r2SCAN+rVV10 predicts that 3C-Ag has an elastic stiffness c44 of 51.86 GPa. When Ag (Fm-3m) is measured, the C44 is 46 GPa (fcc, single crystal).
CHGNet 0.3.0 (machine-learned potential) predicts that beta-MoSi2 has an elastic stiffness c44 of 21.70 GPa, a Poisson's ratio νH in the Hill approximation of 0.422, a polycrystalline longitudinal sound velocity of 5.909 km/s, a polycrystalline shear wave velocity of 2.171 km/s and an elastic-constant Debye temperature TD of 307.5 K. Measurements on MoSi2 (I4/mmm) find a Debye temperature of 759 K (single crystal, from elastic constants, from pulse-echo elastic constants at room temperature). Measurements on MoSi2 (tetragonal, I4/mmm) find a Poisson's ratio of 0.165.
PET-MAD-S 1.6 (machine-learned potential) gives Hg2PbP2 (P-4m2) an elastic stiffness c44 of 9.60 GPa.
SevenNet-0+D3(BJ) (machine-learned potential) gives ordered In0.5Ga0.5Se (R3m, No. 160) an elastic stiffness c44 of 7.90 GPa and a Poisson's ratio νH in the Hill approximation of 0.303.
DFT (r2SCAN) predicts that ZrCoAs (F-43m) has an elastic stiffness c44 of 84.08 GPa, a Poisson's ratio νH in the Hill approximation of 0.268, a polycrystalline longitudinal sound velocity of 6.111 km/s, a polycrystalline shear wave velocity of 3.443 km/s and an elastic-constant Debye temperature TD of 449.7 K.
PET-OMat-S (machine-learned potential) predicts that Ga2AlBN4 (R3m, No. 160) has an elastic stiffness c44 of 97.20 GPa.
MACE-MPA-0 (machine-learned potential) predicts that Zn2SeTe (R-3m) has an elastic stiffness c44 of 29.10 GPa, a Poisson's ratio νH in the Hill approximation of 0.294, a polycrystalline longitudinal sound velocity of 3.833 km/s, a polycrystalline shear wave velocity of 2.069 km/s and an elastic-constant Debye temperature TD of 247.3 K.
PET-OMat-S+D3(BJ) (machine-learned potential) gives ordered InTe0.5Se0.5 (R3m, No. 160) an elastic stiffness c44 of 11.06 GPa and a Poisson's ratio νH in the Hill approximation of 0.261.
PET-OMAD-S (machine-learned potential) predicts that SnSi5 (P3m1, No. 156) (in the GeSi5 lattice) has an elastic stiffness c44 of 30.69 GPa.
DFT-PBEsol gives fcc Ca an elastic stiffness c44 of 14.26 GPa, a Poisson's ratio νH in the Hill approximation of 0.301, a polycrystalline longitudinal sound velocity of 4.235 km/s, a polycrystalline shear wave velocity of 2.260 km/s and an elastic-constant Debye temperature TD of 218.6 K. In the lab, it shows a C44 of 14 GPa (single crystal), a Poisson's ratio of 0.31 (polycrystal, 295 K), a longitudinal speed of sound of 4180 m/s (fcc (A1), 348 K), a transverse speed of sound of 2210 m/s (α (Cu type, fcc)) and a Debye temperature of 230 K (compiled low-temperature limit).
SevenNet-0 (machine-learned potential) gives SrCaPt3O8 (R3m, No. 160) an elastic stiffness c44 of 33.67 GPa, a Poisson's ratio νH in the Hill approximation of 0.357, a polycrystalline longitudinal sound velocity of 4.803 km/s, a polycrystalline shear wave velocity of 2.266 km/s and an elastic-constant Debye temperature TD of 313.6 K.
PET-OMat-S (machine-learned potential) predicts that Ba2AlTaO6 (P4/mmm) has an elastic stiffness c44 of 120.0 GPa, a Poisson's ratio νH in the Hill approximation of 0.230, a polycrystalline longitudinal sound velocity of 6.290 km/s, a polycrystalline shear wave velocity of 3.725 km/s and an elastic-constant Debye temperature TD of 519.3 K.
MACE-MPA-0 (machine-learned potential) predicts that WVSi4 (I4_1/amd, No. 141) has an elastic stiffness c44 of 153.7 GPa, a Poisson's ratio νH in the Hill approximation of 0.234, a polycrystalline longitudinal sound velocity of 7.762 km/s, a polycrystalline shear wave velocity of 4.574 km/s and an elastic-constant Debye temperature TD of 639.1 K.
SevenNet-0 (machine-learned potential) predicts that NaCrTe2 (R-3m) has an elastic stiffness c44 of 16.51 GPa, a Poisson's ratio νH in the Hill approximation of 0.291, a polycrystalline longitudinal sound velocity of 3.274 km/s, a polycrystalline shear wave velocity of 1.777 km/s and an elastic-constant Debye temperature TD of 197.7 K.
PET-OMat-S (machine-learned potential) gives AlNbC2 (P3m1, No. 156) an elastic stiffness c44 of 67.40 GPa.
SevenNet-l3i5 (machine-learned potential) predicts that TiMoN (P3m1, No. 156) has an elastic stiffness c44 of 74.59 GPa, a Poisson's ratio νH in the Hill approximation of 0.356, a polycrystalline longitudinal sound velocity of 7.360 km/s, a polycrystalline shear wave velocity of 3.482 km/s and an elastic-constant Debye temperature TD of 508.8 K.
MACE-MPA-0 (machine-learned potential) predicts that CuGaO2 (R3m, No. 160) has an elastic stiffness c44 of 18.64 GPa.
MACE-MPA-0 (machine-learned potential) gives ZrMoN2 (P-6m2) (remark: doubtful: it relaxed to a cell whose proportions differ from the given one's by over 8%) an elastic stiffness c44 of 116.2 GPa, a Poisson's ratio νH in the Hill approximation of 0.324, a polycrystalline longitudinal sound velocity of 6.526 km/s, a polycrystalline shear wave velocity of 3.332 km/s and an elastic-constant Debye temperature TD of 497.1 K.
PET-OMAD-S (machine-learned potential) gives Zn6HgTe7 (R3m, No. 160) an elastic stiffness c44 of 17.88 GPa, a Poisson's ratio νH in the Hill approximation of 0.312, a polycrystalline longitudinal sound velocity of 3.487 km/s, a polycrystalline shear wave velocity of 1.824 km/s and an elastic-constant Debye temperature TD of 197.9 K.
MACE-MPA-0 (machine-learned potential) predicts that PbHgTe2 (P4/mmm, No. 123) (in the CdHgTe2 lattice) has an elastic stiffness c44 of 8.28 GPa and a Poisson's ratio νH in the Hill approximation of 0.372.
PET-MAD-S 1.6 (machine-learned potential) gives VW3CN3 (P3m1, No. 156) an elastic stiffness c44 of 132.0 GPa, a Poisson's ratio νH in the Hill approximation of 0.279, a polycrystalline longitudinal sound velocity of 6.215 km/s, a polycrystalline shear wave velocity of 3.440 km/s and an elastic-constant Debye temperature TD of 531.5 K.
DFT (LDA) predicts that ordered NiS0.5Se0.5 (P4mm, No. 99) (remark: doubtful: it relaxed to a cell whose proportions differ from the given one's by over 8%) has an elastic stiffness c44 of 30.26 GPa and a Poisson's ratio νH in the Hill approximation of 0.288.
PET-OMat-S (machine-learned potential) predicts that PbSi5N8 (R-3m) (on the lattice of GeSi5N8) has an elastic stiffness c44 of 200.2 GPa.
SevenNet-0 (machine-learned potential) predicts that ordered ZnS0.5Se0.5 (P3m1, No. 156) has an elastic stiffness c44 of 22.46 GPa.